DFT results

CaMn2O4 (space group P21/m)
functional: r2SCAN+U
volume: 12.4 A^3/atom
experiment: CaMn2O4 (Pbcm): volume = 10.91 Å³/atom (300 K, diffraction)

Sm₂Ta₂O₇Cl₂ (space group C2/m)
functional: DFT-r2SCAN
average electron effective mass: 2.60 m_e

TaP₃ (space group Imm2)
functional: DFT-r2SCAN
volume-specific absorption cross-section σ_abs/V of a small sphere in H₂O (400–700 nm): 6.0 μm²/μm³
volume-specific absorption cross-section σ_abs/V of a small sphere in H₂O (700–1350 nm): 3.7 μm²/μm³

Ag₃In (space group C2/m)
functional: DFT-r2SCAN
Bader volume averaged over Ag sites: 18.3 Å^3
Bader volume averaged over In sites: 18.7 Å^3

BaPd₄Ge (space group C2/m)
functional: DFT-r2SCAN
450 nm reflectance: 48 %
550 nm reflectance: 48 %
633 nm reflectance: 51 %
650 nm reflectance: 52 %

Fe₂Co₂Ni₂GaAl (space group P4̄m2)
functional: DFT-r2SCAN
magnetic moment on the cobalt atom: 1.73 μB
magnetic moment on the nickel atom: 0.70 μB
magnetic moment on the aluminum atom: -0.03 μB

FrCeSe₂ (space group R3̄m)
functional: r2SCAN+rVV10
volume: 35.8 A^3/atom

Ba₄LaPd₃O₁₂ (space group C2/m)
functional: DFT-r2SCAN
Bader volume averaged over Ba sites: 23.8 Å^3
Bader volume averaged over La sites: 17.2 Å^3
Bader volume averaged over Pd sites: 10.6 Å^3
Bader volume averaged over O sites: 13.6 Å^3

La3Co2Ge4 (space group C2/m)
functional: DFT-r2SCAN
⟨q_Bader⟩(La): 1.51 e
⟨q_Bader⟩(Co): -0.46 e
⟨q_Bader⟩(Ge): -0.90 e

Sr3Ca3As4P2 (space group P-62m)
functional: r2SCAN+rVV10
E_above_hull: 18 meV/atom
crystal binding energy relative to isolated atoms: 3.93 eV/atom
density: 3.74 g/cc

TiV₅Au₂ (space group P4̄m2)
functional: DFT-r2SCAN
free-carrier plasma frequency: 2.34 eV
vF,rms: 1.84 ×10⁵ m/s
ρλ: 18.2 ×10⁻¹⁶ Ω m²
ħω_p,min: 2.21 eV
ħω_p (max): 2.60 eV
product of resistivity and electron mean free path along the most favourable axis: 15.6 ×10⁻¹⁶ Ω m²

Th₂GeSe (space group R3̄m)
functional: r2SCAN+rVV10
NN Th–Ge separation: 2.96 Å
NN Th–Se separation: 3.05 Å

Ba₃Au₃Sn (space group C2/m)
functional: DFT-r2SCAN
density of states at the Fermi energy including spin-orbit interaction: 0.54 per eV per atom

LaCuSi2 (space group Cmcm)
functional: DFT-r2SCAN
bandwidth of hyperbolic dispersion: 0.00 eV
average imaginary part of the interband relative permittivity (800–2500 nm): 37

Zr4Nb2In3C3 (space group C2/c)
functional: DFT-r2SCAN
NN Nb–C separation: 2.19 Å
NN Zr–C separation: 2.30 Å
NN In–In separation: 3.10 Å

Mo₃NiRh₄ (space group I4/mmm)
functional: DFT-r2SCAN
450 nm reflectance: 69 %
550 nm reflectance: 68 %
633 nm reflectance: 67 %
650 nm reflectance: 67 %

LaMgZn₅ (space group Pnma)
functional: DFT-r2SCAN
volume: 18.1 A^3/atom

Ca₃Co₄As₄ (space group I4̄3m)
functional: DFT-r2SCAN
C11: 178 GPa
C12: 53.4 GPa
C44: 48.8 GPa

Cu₂NiGeS₄ (space group C2)
functional: r2SCAN shifted to the HSE06 gap
zero-frequency electronic refractive index: 3.41
electronic part of the relative permittivity (εel): 11.6
refractive index at 589 nm: 2.85
birefringence in the long-wavelength limit: 0.070
Δn(589 nm): 0.152
energy at which direct absorption first reaches 1 per micrometre: 1.44 eV

Ta₅Rh (space group C2/m)
functional: DFT-r2SCAN
C44: 92.2 GPa
C55: 88.0 GPa
C66: 85.2 GPa
C15: -4.9 GPa
C25: 1.4 GPa
C35: 10.4 GPa

C₁₄H₁₄CoN₂O₄ (space group P1̄)
functional: r2SCAN+rVV10
C11: 14.8 GPa
C12: 14.9 GPa
C13: 15.0 GPa
C22: 28.5 GPa
C23: 23.6 GPa
C33: 82.8 GPa

La₂Pt₃Ga₆ (space group P6̄2m)
functional: DFT-r2SCAN
CIELAB lightness L*: 76
a*: 7
CIELAB yellow-blue coordinate b*: 6
C* (CIELAB color): 9

Ba₂GeTe₃ (space group C2/c)
functional: r2SCAN+rVV10 shifted to the HSE06 gap
real part of the refractive index for E ∥ b at 589 nm: 2.93
refractive index at 589 nm normal to the bc plane: 3.21
nc(589 nm): 3.39

WMn₃B₄ (space group Pm)
functional: DFT-r2SCAN
ρλ figure of merit along the worst transport axis: 27.1 ×10⁻¹⁶ Ω m²
charge-current spin polarization Pj: -11 %